Compound, Symmetry, Case, Method, Remark, Result, measured
Sc2FeCo, P4/mmm, -, DFT (LDA), doubtful: it includes the strain energy of another functional's geometry, formation energy -0.25 eV per atom, -
Au2 Se4 Sn1 Sr1, I222, at 8 GPa, DFT (r2SCAN), -, lattice constant a 6.706 Å; lattice constant b 7.367 Å; lattice constant c 7.727 Å; density 7.971 g/cm³; mean distance to the nearest neighbour 2.526 Å; shortest distance from Sr to its first shell of neighbours 3.075 Å, -
F6 Na1 Rh1, R-3, -, DFT (r2SCAN), doubtful: the cell may not be fully relaxed, volume 13.7 Å³ per atom, -
Se4 V5, I4/m, -, DFT (LDA), -, density of states within about 0.2 eV of the Fermi level 0.782 states/eV per atom, -
Ag1 Cu3 Si2 Te8 Zn2, C2, +1% biaxial strain in the (010) plane, DFT (r2SCAN), -, onset of strong absorption (10 per μm) 1.458 eV; reflectance at 589 nm 29.62 %; refractive index at 589 nm 3.222; extinction coefficient at 589 nm 0.697; refractive index at 193 nm 1.708; extinction coefficient at 193 nm 2.155, -
Pd4HgO8, R-3m, -, DFT (r2SCAN), -, theoretical band gap 0.00 eV, -
Co3RuNi4Si4, P-1, -, optB88-vdW, -, density of states within about 0.4 eV of the Fermi level 0.786 states/eV per atom, -
Pb5 S2 Se2 Te1, C2/m, -1.5% uniaxial strain along [010], DFT (r2SCAN), -, theoretical smallest direct gap 0.566 eV, -
MnAlSn, P4/nmm, spins up-down-up-down, DFT (PBEsol), -, largest spin moment on one atom 2.332 μB; energy relative to the parallel start 143.1 meV per Mn atom; density of states within about 0.4 eV of the Fermi level 0.805 states/eV per atom, -
SrNiS2O, Cmcm, -, HISS+SOC, doubtful: it relaxed to a cell whose proportions differ from the given one's by over 8%, volume 17.8 Å³ per atom, -
bismuth oxyselenide, I4/mmm, -0.75% uniaxial strain along [100], DFT (r2SCAN), doubtful: the result may have an error that comes from the set-up or the analysis, electron effective mass 0.19 electron masses, "unstrained Bi2O2Se (body-centred tetragonal, I4/mmm): electron mass 0.14 m_e (single crystal, in the basal plane, 10 K, ARPES)"
Co1 In1 Mn2, F-43m, -, DFT (PBEsol), doubtful, formation energy 0.16 eV per atom, -
vanadium disulfide, R3m, at 0.5 GPa, r2SCAN+D3(BJ), -, magnetic moment 0.32 μB per atom, -
Bi2 Ti1, Pnma, on the lattice of HfBi2, BEEF-vdW, -, theoretical band gap 0.00 eV, -
Ir1 Mn1 Zr1, Imma, +1.5% biaxial strain in the (001) plane, DFT (r2SCAN), -, density of states within about 0.2 eV of the Fermi level 0.840 states/eV per atom; largest spin moment on one atom 3.100 μB, -
Mo3 Ta3 W2, Imm2, -, EAM (force field), -, volume 16.5 Å³ per atom, -